Simulation summary

| crystal | space group | system | experiment | method | remark | result |
|---|---|---|---|---|---|---|
| ilmenite-type LiNbO3 | R-3 | (10-11) surface, 8.7 Å film | LiNbO3 (R3c): electron affinity = 1.5 eV | HSE06@PBE | - | electron affinity 3.0 eV |
| rock-salt LiCl | Fm-3m | (001) surface, 12.9 Å film | - | PBE+D3 | - | electron affinity 0.6 eV |
| (0 0 1)-oriented fcc palladium surface | - | thickness t = 5.8 Å | Pd (fcc, Fm-3m): mean surface energy = 2.1 J/m² | PET-OMat-S (machine-learned potential) | - | surface energy 1.5 J/m2 |
| ScAg$_{2}$ | - | (100)-oriented film, thickness ~7 Å, Au replacing the outermost Ag atoms | - | PBEsol | - | computed band gap 0.0 eV |
| (1 1 0)-oriented BaNi$_{2}$As$_{2}$ surface | C2/m, monoclinic | thickness t = 11.8 Å | - | PET-OMat-S (machine-learned potential) | - | surface energy 0.5 J/m2 |
| (0 0 1)-oriented MoAl$_{12}$ surface | Im$\bar{3}$, cubic | thickness t = 3.8 Å | - | PBEsol | - | surface energy 1.4 J/m2 |
| Na$_{3}$AgI$_{4}$ | P$\bar{4}$3m, cubic | - | - | PBE | - | mean electron effective mass 0.33 m_e |
| tantalum hemicarbide | - | (10$\bar{1}$0)-oriented film, thickness ~11 Å, W replacing the outermost Ta atoms | - | PBEsol | - | mean distance to the nearest neighbour 2.131 Å; height between the outermost atoms 9.065 Å; distance from a replaced site to the nearest atom of the rest of the film 2.041 Å |
| GeSb$_{2}$Se$_{4}$ | R3m, rhombohedral | As atom occupying a Se lattice site (AsSe) (next to 6 Sb), substituted fraction x = 1/16 | - | r²SCAN+rVV10 | doubtful: it includes the strain energy of another functional's geometry | substitution energy 0.8 eV |
| O3-type NaCrS2 | R-3m | - | ordered moment = 3 μB (O3-type layered, rhombohedral, for Cr, quoted experimental value) | LAK | - | largest spin moment on one atom 3.057 μB |
| (1 0 0)-oriented GeSiO$_{4}$ surface | Cmmm, orthorhombic | thickness t = 6.1 Å | - | PW91 | - | ionization energy 8.2 eV |
| GaAl$_{2}$P$_{3}$ | P3m1, trigonal | neutral vacancy on the Al sublattice (VAl) (site 1 of 2), pure-element reservoirs, 24-atom supercell | - | SevenNet-0+D3(BJ) (machine-learned potential) | - | formation energy 3.4 eV |
| (11$\bar{2}$0)-oriented strontium cerate surface | P3m1, trigonal | thickness t = 3.9 Å | - | PBE | - | distance between the film's outermost nuclei 2.290 Å |
| romarchite (tin monoxide) | - | In atom occupying a Sn lattice site (InSn), dopant: In, 12.5% | - | LAK | - | density of states within about 0.4 eV of the Fermi level 0.103 states/eV per atom |
| AuSn$_{2}$Sb$_{2}$ | Aea2, orthorhombic | - | - | SevenNet-l3i5 (machine-learned potential) | doubtful: the cell is unstable against strain in DFT | bulk modulus 56 GPa |
| HfZrS$_{4}$ | C2/m, monoclinic | - | - | PBE+D3(BJ) | - | computed band gap 0.7 eV |
| Sb$_{3}$GaSe$_{4}$Te$_{2}$ | - | Cl atom occupying a Se lattice site (ClSe) (site 3 of 4) in a sheet, substituted fraction x = 1/8 | - | TPSS | doubtful | work function 4.4 eV |
| SiSn | Imm2, orthorhombic | - | - | r2SCAN | - | lattice constant a 4.203 Å; lattice constant b 4.255 Å; lattice constant c 18.15 Å |
| YLuAsBi | R3m, rhombohedral | - | - | PET-OMAD-S (machine-learned potential) | without LO-TO splitting | highest zone-center phonon frequency 168 cm-1 |
| beta-zirconium nitride chloride | - | - | volume = 17.29 Å³/atom (diffraction) | SevenNet-0+D3(BJ) (machine-learned potential) | - | volume 17 Å³/atom |
| Nb$_{2}$SC MAX phase | - | neutral vacancy on the Nb sublattice (VNb), supercell of 32 atoms | - | PBEsol | - | density of states within about 0.4 eV of the Fermi level 0.381 states/eV per atom |
| (1 1 0)-oriented RuRhAgAl surface | F$\bar{4}$3m, cubic | thickness t = 6.6 Å | - | r2SCAN | - | density of states within about 0.2 eV of the Fermi level 1.129 states/eV per atom |
| Mo$_{3}$GeSi$_{5}$ | Fmm2, orthorhombic | Sb atom occupying a Si lattice site (SbSi) (next to 3 Ge, 5 Mo and 2 Si), substituted fraction x = 1/15 | - | r2SCAN | - | density of states within about 0.4 eV of the Fermi level 0.157 states/eV per atom |
| YSc$_{3}$InN$_{5}$ | Cm, monoclinic | - | - | LDA | - | computed band gap 0.4 eV |